{"formula": "TaNbO5", "sg": "Pm", "case": "at 12 GPa", "xc": "DFT-LDA", "theoretical band-gap energy [eV]": 2.65}
{"formula": "Bi2OTe2", "sg": "P4/nmm", "xc": "r²SCAN+rVV10", "theoretical band-gap energy [eV]": 0.61}
{"formula": "tin lead silicide Sn2PbSi5", "sg": "#111", "case": "using the Sn2GeSi5 cell parameters", "xc": "r2SCAN meta-GGA", "theoretical band-gap energy [eV]": 0.19}
{"formula": "InGa3AlSbAs4", "sg": "#8", "xc": "DFT (PBEsol)", "remark": "doubtful: the gap is so narrow that the bands may be crossed or inverted", "theoretical band-gap energy [eV]": 0.10}
{"formula": "Li2Ag3 intermetallic", "sg": "#139", "case": "(001) in-plane biaxial strain of +0.8%", "xc": "r2SCAN meta-GGA", "theoretical band-gap energy [eV]": 0.00}
{"formula": "rock-salt RbBr", "sg": "Fm-3m", "experimental value": "band gap = 7.51 eV (NaCl structure)", "xc": "HSE06 hybrid DFT", "theoretical band-gap energy [eV]": 5.56}
{"formula": "ordered TiSi0.5Ge1.5", "sg": "#5", "case": "uniaxially strained by +1% along [001]", "xc": "DFT (PBEsol)", "theoretical band-gap energy [eV]": 0.00}
{"formula": "WMoSe4", "sg": "P-6m2", "case": "-0.8% biaxial strain in the (0001) plane", "experimental value": "Mo0.5W0.5Se2 (monolayer, P63/mmc): optical gap = 1.65 eV (monolayer, 12 K, photoluminescence)", "xc": "PBE0@PBE", "theoretical band-gap energy [eV]": 1.87}